{"compound": "tetragonal TaCo4Al5", "space_group": "P4/mmm, No. 123", "system": "+0.5% biaxial strain in the (001) plane", "method": "r²SCAN+rVV10", "cell volume per atom [A^3/atom]": 12.3}
{"compound": "cubic Pd7Pb", "space_group": "Fm-3m, No. 225", "system": "at 6 GPa", "method": "r²SCAN+SOC", "cell volume per atom [A^3/atom]": 15.3}
{"compound": "orthorhombic Fe3CoPtNi7", "space_group": "Pmmm, No. 47", "method": "r²SCAN+rVV10", "cell volume per atom [A^3/atom]": 11.2}
{"compound": "hexagonal CuS", "space_group": "P63/mmc, No. 194", "method": "TM", "cell volume per atom [A^3/atom]": 14.3, "experiment": "CuS (Cmcm): volume 16.71 Å³/atom (8 K, diffraction)"}
{"compound": "orthorhombic HfPb", "space_group": "Cmcm, No. 63", "method": "DFT-LDA", "cell volume per atom [A^3/atom]": 22.4}
{"compound": "tetragonal ordered Ir2Mg0.5Zn0.5Al", "space_group": "I4/mmm, No. 139", "method": "MS1", "cell volume per atom [A^3/atom]": 13.5}
{"compound": "tetragonal Ba2RuPbS6", "space_group": "P4/mmm, No. 123", "system": "at 2 GPa", "method": "r2SCAN meta-GGA", "cell volume per atom [A^3/atom]": 24.5}
{"compound": "monoclinic Ag2CdGeSSe3", "space_group": "Cm, No. 8", "method": "HSE06 hybrid DFT", "cell volume per atom [A^3/atom]": 25.7}
{"compound": "monoclinic In2Al2Ga2Te5Se", "space_group": "Cm, No. 8", "system": "+3% uniaxial strain along [010]", "method": "rev-vdW-DF2", "cell volume per atom [A^3/atom]": 31.9}
{"compound": "Cu3Au-type VPt3", "system": "+2% biaxial strain in the (001) plane", "method": "DFT (PBEsol)", "cell volume per atom [A^3/atom]": 14.7, "experiment": "unstrained VPt3 (Pm-3m): volume 14.49 Å³/atom (diffraction)"}
{"compound": "orthorhombic ordered K0.5Na2.5As", "space_group": "Immm, No. 71", "method": "WC", "cell volume per atom [A^3/atom]": 30.9}
{"compound": "Hf2N2Se", "space_group": "P63/mmc", "method": "PET-OMat-S (machine-learned potential)", "cell volume per atom [A^3/atom]": 15.1}